| Compound | Space group | Case | Theory | Remark | Result | experiment |
|---|---|---|---|---|---|---|
| YInSe3 | R3c | - | GGA-PBEsol | - | V/N 26.8 Å³/atom | - |
| Cs₂AgGaCl₆ (1 1 0) surface | Fm3̄m, cubic | 7.2 Å film | DFT-LDA | - | VBM depth below vacuum 6.74 eV | - |
| SnS (1 0 0) surface | I4/m, tetragonal | 16.6 Å film | WC | - | VBM depth below vacuum 5.07 eV | SnS (Pnma): ionisation energy 4.71 eV (single crystal, (100) face, XPS valence band edge and secondary electron cutoff) |
| Li₂BaCd₂Ge₂ (101̄1) surface | R3̄m, rhombohedral | 7.8 Å film | HSE | doubtful: this k-mesh is coarse for a metal | VBM depth below vacuum 3.41 eV | - |